{"formula": "LaAlF6", "sg": "Fm-3m, No. 225", "xc": "HSE06", "calculated band-gap energy [eV]": 9.3}
{"formula": "SrTiN2", "sg": "P4/nmm", "xc": "DD-r²SCANH with spin-orbit coupling", "calculated band-gap energy [eV]": 2.1, "experiment": "band gap 1.63 eV (polycrystal, optical absorption edge)"}